DFT results

TaSbO$_{5}$ (No. 107), external pressure of 10 GPa
functional: PBE
calculated band gap: 1.63 eV

Fe$_{3}$RuC$_{4}$ (No. 146), applied [11$\bar{2}$0]–[1$\bar{1}$00] shear of +1.12%
functional: r2SCAN
calculated band gap: 0.31 eV

In3GaSe4 (P3m1)
functional: HSE06@PBE
calculated band gap: 0.99 eV

MoSeTe, ultrathin sheet, +4.8% in-plane biaxial strain
functional: PBE+SOC
calculated band gap: 0.69 eV

SrCs$_{3}$ (No. 221), lattice fixed to that of Rb$_{3}$Sr
functional: PBEsol
calculated band gap: 0.00 eV

CoTe2, sheet, +2% biaxial strain in its plane
functional: revPBE
calculated band gap: 0.00 eV

ordered Ge$_{0.5}$Si$_{0.5}$O$_{2}$ (No. 3)
functional: PBEsol0
calculated band gap: 6.77 eV

SnHf$_{3}$O$_{8}$ (No. 115)
functional: HSE06
calculated band gap: 4.09 eV

TaMnSe$_{2}$Te$_{2}$ (No. 187)
functional: HSE03
remark: not the ground state
calculated band gap: 0.00 eV

CsKPtF6 (F-43m)
functional: LDA
calculated band gap: 2.61 eV

In8P7As (Cm), -3% biaxial strain in the (010) plane
functional: PBE
calculated band gap: 0.35 eV

Ge$_{2}$As$_{2}$O$_{5}$ (No. 164)
functional: rev-vdW-DF2
calculated band gap: 0.00 eV

Zn$_{3}$As$_{2}$ (No. 224)
functional: HSE03
calculated band gap: 0.00 eV
lab value: Zn3As2 (α): band gap = 0.93 eV (298 K)

InBiS$_{2}$Te (No. 44), external pressure of 2 GPa
functional: PBE
calculated band gap: 0.77 eV

ordered In$_{0.5}$GaAl$_{0.5}$O$_{3}$ (No. 146), +2.4% (0001) biaxial strain
functional: HSE06@PBE
calculated band gap: 3.87 eV

Zr$_{2}$As$_{3}$PS$_{12}$ (No. 6), applied [001]–[010] shear of +1.5%
functional: PBE0@PBE
calculated band gap: 2.59 eV

Ga$_{4}$N$_{3}$Cl$_{3}$, ultrathin sheet
functional: HSE06@PBE
calculated band gap: 3.69 eV

CdZnSe2 (P3m1)
functional: HSE06@PBE
calculated band gap: 1.64 eV
lab value: CdZnSe2 (alloy, F-43m): band gap = 2.1 eV (experimental value quoted from Adachi's 2009 compilation)

MoTe$_{2}$, ultrathin sheet, +0.5% in-plane biaxial strain
functional: HSE06
calculated band gap: 1.69 eV

CdPt$_{2}$Sr$_{2}$ (No. 71), applied [100]–[010] shear of +4.5%
functional: PBEsol
calculated band gap: 0.00 eV

AlBAs$_{2}$ (No. 156)
functional: HSE06
calculated band gap: 1.02 eV

AuSbS$_{2}$ (No. 12), external pressure of 1 GPa
functional: LDA
calculated band gap: 0.00 eV

ZrHf$_{4}$CN$_{4}$ (No. 44), -2.4% (001) biaxial strain
functional: PBEsol
calculated band gap: 0.00 eV

NaSbO$_{3}$ (No. 127)
functional: HSE06@PBE
calculated band gap: 2.03 eV
lab value: NaSbO3 (ilmenite, R-3): band gap = 3.6 eV

ordered MgSe$_{0.25}$Te$_{0.75}$ (No. 8), +3% equibiaxial strain in (001), other strain components zero
functional: PBE
calculated band gap: 1.81 eV

NaBH$_{4}$ (No. 137), initial structure: P42/nmc
functional: HSE06@PBE
calculated band gap: 7.42 eV

GaCrS$_{2}$Cl$_{2}$ (No. 25)
functional: HSEsol
calculated band gap: 1.36 eV

GaAgCs$_{2}$Cl$_{6}$ (No. 123), external pressure of 3 GPa
functional: PBEsol
calculated band gap: 0.00 eV

Ge$_{2}$SbScSe$_{5}$, ultrathin sheet, -2% in-plane biaxial strain
functional: WC
calculated band gap: 0.57 eV

InSrAs (No. 156)
functional: HSE06@PBE
calculated band gap: 0.58 eV

InPdLi$_{2}$ (No. 216), +1.5% axial strain in the [111] direction
functional: PBEsol
calculated band gap: 0.00 eV

A-La$_{2}$O$_{3}$
functional: GW (G₀W₀@PBE)
calculated band gap: 5.17 eV
lab value: band gap = 5.5 eV (optical edge)